compound, symmetry, case, method, remark, result, lab value
CoRe2B2, P4/mbm, -, SevenNet-0 (machine-learned potential), -, elastic stiffness coefficient c11 352.4 GPa; elastic stiffness coefficient c12 262.6 GPa; elastic stiffness coefficient c13 249.4 GPa; elastic stiffness coefficient c33 276.6 GPa; elastic stiffness coefficient c44 -16.65 GPa, -
CdHgSSe, P3m1, -1% biaxial strain in the (0001) plane, MACE-MPA-0 (machine-learned potential), -, strain energy 1.321 meV/atom; mean in-plane stress σ_∥ (positive = tensile) -0.747 GPa, -
MnCdTe2, Cm, (001) in-plane biaxial strain of +0.75%, DFT-PBE, -, calculated VBM–CBM gap 1.02 eV, "unstrained MnCdTe2 (alloy, F-43m): band gap = 2.1 eV (293 K, optical absorption edge)"
PtCa4O6, R-3c, -, SevenNet-l3i5 (machine-learned potential), -, atomic volume 13.2 Å³ per atom, "volume = 12.87 Å³/atom (296 K, diffraction)"
Si2CGe, Cm, -, DFT-PBEsol, -, atomic volume 14.9 Å³ per atom, -
Pb2SnTiO6, Pmm2, -, DFT-PBE, -, density 7.553 g/cm³; mean NN distance 2.042 Å; lattice parameter a 3.875 Å; length of lattice vector b 7.748 Å; c 4.958 Å; average of the 5 shortest interatomic distances from the Sn site 2.048 Å, -
ZrSrO3, Cmcm, -, DFT-PBE, doubtful: it includes the strain energy of another functional's geometry, ΔE_f -3.25 eV per atom, ZrSrO3 (Pnma): formation enthalpy = -1767.3 kJ/mol (298 K)
NiCoIrNb, Pmmm, -, DFT (LDA), -, DOS near E_F (about ±0.2 eV) 0.791 states/eV per atom; mean carrier speed at the Fermi energy 2.634 10⁵ m/s; spin polarization ratio near the Fermi energy -20.46 %; maximum local spin moment 0.294 μ_B, -
AlN, -, (0001) in-plane biaxial strain of -0.8%, MEAM (force field), -, lowest q = 0 optical phonon frequency ν_opt (minus sign if imaginary) 185.3 cm^-1, -
ordered Ge1.5Si1.5N4, R3, +1% strain applied along the [0001] axis, DFT-PBE, doubtful, m_h* (harmonic average over directions) 1.374 m0, -
AlAgPt2Ta12, P2/m, -, MACE-MPA-0 (machine-learned potential), -, compression modulus 200 GPa, -
PbCu2GeS4, I-4, (001) in-plane biaxial strain of -2.4%, DFT-r2SCAN, -, m_h* (harmonic average over directions) 0.843 m0; strain energy 4.681 meV/atom; mean in-plane stress σ_∥ (positive = tensile) -1.482 GPa, -
PbSi3C3Sn, R3m, -, DFT-r2SCAN, -, DOS near E_F (about ±0.2 eV) 0.188 states/eV per atom, -
Hf3SrBa2O9, Cmmm, -, DFT-PBE, doubtful: it includes the strain energy of another functional's geometry, ΔE_f -3.42 eV per atom, -
Ru2GeSi, P21, -1.5% uniaxial strain along [010], DFT-PBE, -, lattice parameter a 4.835 Å; length of lattice vector b 4.744 Å; c 4.851 Å; density 9.040 g/cm³; mean NN distance 2.423 Å; shortest bond length from Ru to its first coordination sphere 2.408 Å, -
SnS2, P4_2/mnm, -, PBE+D3(BJ), -, density 4.334 g/cm³; mean NN distance 2.525 Å; lattice parameter a 6.071 Å; c 3.801 Å; shortest interatomic distance involving Sn 2.525 Å, "SnS2 (berndtite, P-3m1): density = 4.5 g/cm³ (synthetic)"
wurtzite GaP, P63mc, -, DFT (LDA), -, compression modulus 92 GPa, "GaP (zincblende, F-43m): bulk modulus = 88.7 GPa"
double perovskite Cs2CuBiCl6, Fm-3m, at 2 GPa, DFT-PBEsol, -, effective mass of electrons 0.38 m0, -
ordered CoNiGe0.5Si1.5, Pm, -, optB86b-vdW, -, calculated VBM–CBM gap 0.00 eV, -
GaInScN3, Imm2, (001) in-plane biaxial strain of +1.2%, DFT-PBEsol, -, calculated E_g (direct) 1.413 eV, -
MoNbN2, P6_3/mmc, (0001) in-plane biaxial strain of +1.5%, DFT-PBE, -, strain perpendicular to the (0001) plane -0.717 %, -
NiPd2PtSi4, Pm, (010) in-plane biaxial strain of -1%, DFT-PBEsol, -, calculated VBM–CBM gap 0.00 eV, -
Ge4N4OS, Cm, -2% biaxial strain in the (001) plane, MACE-MPA-0 (machine-learned potential), -, atomic volume 14.3 Å³ per atom, -
cubic TiSrO3, Pm-3m, at a pressure of 4.5 GPa, DFT-PBEsol, -, effective mass of electrons 0.52 m0, "TiSrO3 (Pm-3m): electron mass = 1.5 mₑ (a cyclotron mass, at a low temperature, by quantum oscillations, on electron-doped single crystals)"
W4Ti, C2/m, -, DFT-PBE, -, lattice parameter a 13.04 Å; length of lattice vector b 4.488 Å; c 2.775 Å; density 16.17 g/cm³; mean NN distance 2.731 Å; lattice parameter β (conventional cell) 98.12 °, -
ordered MgGe0.5Si0.5O3, R3, "R3 ordering, 12% unlike pairs", PBE+D3, doubtful: it includes the strain energy of another functional's geometry, energy difference ΔE with respect to the R3 arrangement having 25% dissimilar-atom pairs 126.3 meV/atom, -
Pd2SnTe4Se2, P3m1, -, DFT-PBE, doubtful: it includes the strain energy of another functional's geometry, ΔE_f -0.16 eV per atom, -
Mo3W2TaN6, P3m1, (11-20) in-plane biaxial strain of +0.75%, DFT-PBEsol, -, DOS near E_F (about ±0.4 eV) 0.684 states/eV per atom; strain energy 1.660 meV/atom; mean in-plane stress σ_∥ (positive = tensile) 2.985 GPa, -
Ni3Pd2Co, Amm2, (001) in-plane biaxial strain of -1.2%, DFT-PBE, -, atomic volume 12.4 Å³ per atom, -
LaAuH4, Cmmm, at a pressure of 4.5 GPa, DFT (LDA), -, calculated VBM–CBM gap 0.00 eV, -
Ti4CN3, Pmmm, -, DFT-PBEsol, -, ΔE_f -1.70 eV per atom, -
NiO, -, "sheet, +2% biaxial strain in its plane", DFT (LDA), -, DOS near E_F (about ±0.2 eV) 0.954 states/eV per atom; spin polarization ratio near the Fermi energy -49.85 %; maximum local spin moment 0.860 μ_B, -